DFT results

## fluorite-type niobium dihydride (Fm-3m, cubic), -2.4% uniaxial strain along [001]
RPBE results
average DOS within approximately ±0.2 eV of the Fermi level: 0.328 states/eV per atom
⟨vF⟩: 5.455 10⁵ m/s
directionally averaged bare plasma frequency: 6.035 eV
in-plane Drude plasma frequency: 6.192 eV
Drude ħω_p (c-axis component): 5.706 eV
orientationally averaged ρλ figure of merit: 8.020 10⁻¹⁶ Ω m²

## rutile-type ruthenium dioxide, +1.5% uniaxial strain along [110]
LDA results
volume per atom: 10 A^3/atom
measured: unstrained RuO2 (P42/mnm): volume = 10.46 Å³/atom (diffraction)

## rhombohedral bismuth
PET-OMAD-S (machine-learned potential) results
K0: 34 GPa
measured: bulk modulus = 30 GPa

## intermetallic CuRh (P4/mmm, tetragonal)
GGA-PBEsol results
average DOS within approximately ±0.4 eV of the Fermi level: 1.440 states/eV per atom
G_VRH: 65.21 GPa
Young's modulus (Voigt–Reuss–Hill average): 178.1 GPa
frequency of the highest optical mode at Γ in the computed cell: 267.8 cm⁻¹
alloy formation energy referenced to the Fm-3m phases of rhodium and copper: 163.5 meV/atom
ν (Hill average): 0.365

## B1 barium selenide, -1% uniaxial strain along [111]
PET-OMat-S (machine-learned potential) results
strain energy Es: 0.477 meV/atom
longitudinal stress in uniaxial tension (+) or compression (−): -0.396 GPa

## famatinite AlAs4Ga3
PBEsol+D3(BJ) results
electron effective mass m*: 0.06 mₑ

## BGaP2 (P3m1, trigonal), +1% biaxial strain in the (0001) plane
LDA results
calculated E_gap: 0.3 eV

## tantalum phosphide (TaP) (Fdd2, orthorhombic)
GGA-PBEsol results
lattice parameter along the a axis: 4.684 Å
cell parameter along the b axis: 4.685 Å
lattice constant c: 11.27 Å
mass per unit volume: 11.38 g/cm³
mean NN distance: 2.510 Å
average nearest-neighbor distance around P (CN = 6): 2.517 Å
measured: TaP (I41md): density = 11.1 g/cm³ (given as specific gravity)